First-principles data

Formula  Space group  System  Method  Remark  Result  expt.
PdGaBr6  P-1  -  PET-MAD-S 1.6 (machine-learned potential)  doubtful  energy of formation -0.6 eV per atom  -
Sc2S2Se  Immm  -  GGA-PBEsol  -  static permittivity 21  -
Pt7Ni  Fm-3m  -3% [111] uniaxial strain  DFT-LDA  -  density of states within about 0.2 eV of the Fermi level 1.665 states/eV per atom; spin polarisation near the Fermi level -22.41 %; largest spin moment on one atom 0.798 μB  -
InGa3Sb2As2  P3m1  +3.6% uniaxial strain along [1-100]  r2SCAN meta-GGA  -  volume 28 Å³ per atom  -
BaAg2Si  P63/mmc  -  DFT-LDA  -  density of states within about 0.2 eV of the Fermi level 0.433 states/eV per atom  -
B8P6SbAs  Amm2  -2.4% [001] uniaxial strain  r2SCAN meta-GGA  -  volume 12 Å³ per atom  -
Ti6CuTeSe  P-6  -  HISS+SOC  -  density of states within about 0.2 eV of the Fermi level 0.323 states/eV per atom  -
Ta6V2Pd  Immm  -  GGA-PBEsol  -  volume 16 Å³ per atom  -
B19 TiPd  Pmma  -  DFT-LDA  -  density of states within about 0.4 eV of the Fermi level 1.162 states/eV per atom  -
V4Mo3Cu  P4/mmm  -  TPSS  -  density of states within about 0.2 eV of the Fermi level 1.027 states/eV per atom  -
GaB2As2Sb  Imm2  biaxial ε_∥ = +1%, (100) plane  r2SCAN meta-GGA  -  volume 18 Å³ per atom  -
C6H13ClN2  Cmc21  under 3 GPa  MACE-MPA-0+D3(BJ) (machine-learned potential)  doubtful: it relaxed to a cell whose proportions differ from the given one's by over 8%  volume 8 Å³ per atom  C6H13ClN2 (Cmc21) at ambient pressure: volume = 8.63 Å³/atom (295 K, diffraction)